DFT results

Formula	Space group	experiment	Method	Volume [Å³ per atom]
Ti2FeCo	P4/mmm	-	EAM (force field)	14.1
Th-Ni compound ThNi	Pnma, no. 62	volume 21.61 Å³/atom (diffraction)	DFT (PBEsol)	20.5